As measured, CuInSe2 (I-42d) has a volume of 24.26 Å³/atom (diffraction). According to WC, CuInSe2 [I-42m] has a volume of 25.2 Å³/atom.
According to DFT (r2SCAN), Ba2Ir2RhAuB4 [C222] has a volume of 17.8 Å³/atom.